PET-OMAD-S+D3(BJ) (machine-learned potential) predicts that orthorhombic NaTaO3 (space group Pnma) (at 2 GPa) has a volume of 11.3 Å³/atom. Experimentally, NaTaO3 (Pnma) at ambient pressure has a volume of 11.74 Å³/atom (diffraction). PBE+D3(BJ) predicts that MgGeO₃ (magnesium metagermanate) (space group P4mm, no. 99) has a lattice constant a of 3.493 Å, a lattice constant c of 4.672 Å, a density of 4.222 g/cm³, a mean distance to the nearest neighbour of 1.866 Å, a shortest distance from Mg to its first shell of neighbours of 2.083 Å and a longest distance from Mg to its first shell of neighbours of 2.083 Å. Experimentally, MgGeO3 (ilmenite, R-3) has a density of 4.97 g/cm³. PBE+D3 gives In2Si2O7 (space group C2/m) (+2.4% uniaxial strain along [100]) a volume of 12.4 Å³/atom. Experimentally, unstrained In2Si2O7 (C2/m) has a volume of 11.89 Å³/atom (300 K, diffraction). DFT-PBE gives SnSiO4 (space group C2) a shortest distance from Si to its first shell of neighbours of 1.626 Å and a longest distance from Si to its first shell of neighbours of 1.633 Å.